With HSE06+D3, we obtain for triclinic I2S2Zr [#2] a theoretical bandgap of 2.14 eV.
Calculations on cubic HgTl [#221] with r²SCAN yield an average volume per atom of 28.1 Å³/atom. In the lab, it shows a volume of 25.64 Å³/atom (diffraction).